First-principles data

We ran vdW-DF-C09 on CuInI4 (copper indium iodide) (R-3m) (under biaxial strain of +3% in the (0001) plane) (remark: doubtful) and found that its N(E) within ~0.4 eV of E_F is 0.815 states/eV per atom. We ran r2SCAN on CdZnNI (R3m) (on the lattice of MgZnNI) and found that its N(E) within ~0.2 eV of E_F is 0.064 states/eV per atom. When Al2NTe (R-3m) is calculated with PET-OMat-S (machine-learned potential), the C11 is 105.2 GPa, the C12 is 117.9 GPa, the C13 is 58.55 GPa, the C33 is 164.8 GPa and the C44 is 40.00 GPa. We ran PBEsol on CuInSe2 (copper indium diselenide) (P3m1) (under biaxial strain of +2% in the (0001) plane) and found that its strain energy per atom is 6.410 meV/atom and its average of the two in-plane principal stresses (tension taken as positive) is 2.148 GPa. We ran r2SCAN+rVV10 on InGa3TeSe3 (P3m1) and found that its B_0 is 29 GPa. When GeSnO2 (P21/m) is calculated with r2SCAN, the calculated minimum direct band gap is 2.229 eV. When Sc3BN4 (P21/m) is calculated with rev-vdW-DF2 (remark: doubtful: it includes the strain energy of another functional's geometry), the formation enthalpy is -1.55 eV atom⁻¹. We ran PBE on GeWO5 (I4mm) and found that its mean atomic volume is 16.6 A^3/atom. When the Ag-Al compound AgAl3 (P4/mmm) (under biaxial strain of -3% in the (001) plane) is calculated with r2SCAN, the minimum optical phonon frequency ω_min at the Γ point (imaginary modes negative) is 80.06 cm-1. Experiment gives unstrained MnBi (NiAs type, P63/mmc) an ordered moment of 3.95 μB (for Mn, neutron diffraction). When MnBi (manganese bismuth) (P63/mmc) (under biaxial strain of -1.2% in the (0001) plane) is calculated with LDA, the N(E) within ~0.2 eV of E_F is 0.667 states/eV per atom, the mean Fermi velocity ⟨v_F⟩ is 4.345 10⁵ m/s, the spin polarization near E_F is -16.96 % and the max. atomic spin moment m_s is 3.222 μ_B. When Sn2ZrTiO6 (P4mm) is calculated with HSE06, the calculated band gap is 2.00 eV. We ran AM05 on SnSi4C5 (Imm2) (remark: doubtful: it includes the strain energy of another functional's geometry) and found that its formation enthalpy is 0.00 eV atom⁻¹. In experiments on LaMg3 (Fm-3m), the volume is 26.29 Å³/atom (diffraction). When LaMg3 (Fm-3m) is calculated with PBE, the mean atomic volume is 26.4 A^3/atom. We ran GFN1-xTB (tight binding) on SnGeSi6 (P-42m) and found that its mean atomic volume is 23.3 A^3/atom. We ran PBEsol on LiFeS2O8 (C2/m) (P = 4 GPa) and found that its a-axis length is 7.719 angstrom, its b is 5.168 angstrom, its unit-cell parameter c is 6.200 angstrom, its ρ is 3.423 g/cm3, its average nearest-neighbor distance is 1.552 angstrom and its d_min(S–first shell) is 1.435 angstrom. We ran MACE-MPA-0 (machine-learned potential) on RuBC (P-6m2) (remark: doubtful: it relaxed to a cell whose proportions differ from the given one's by over 8%) and found that its minimum optical phonon frequency ω_min at the Γ point (imaginary modes negative) is -193.1 cm-1. When a sheet of BiVBr6 is calculated with WC, the max. atomic spin moment m_s is 1.860 μ_B. We ran PBE on Pb4SnSe5 (lead tin selenide) (I4/mmm) (under uniaxial strain of +1.6% in the [001] direction) and found that its mean atomic volume is 30.0 A^3/atom. When Cd5SeTe4 (R3m) is calculated with PBE, the average electron effective mass is 0.04 mₑ. When AgLaNCl (R3m) (under biaxial strain of +2% in the (0001) plane) is calculated with PBEsol, the (0001) out-of-plane strain is -2.205 %. We ran PET-OMat-S (machine-learned potential) on Cu2In2S3Se (C2) and found that its formation enthalpy is -0.48 eV atom⁻¹. When Zn2SnSiO6 (R3) ((0001) in-plane biaxial strain of +2.4%, no out-of-plane cell relaxation) is calculated with mBJ, the average electron effective mass is 0.35 mₑ. When TaNbN (P4/nmm) is calculated with PET-MAD-S 1.6 (machine-learned potential), the C44 is 107.6 GPa. When LaPbAlNbO6 (P4/nmm) is calculated with r2SCAN, the calculated band gap is 0.00 eV.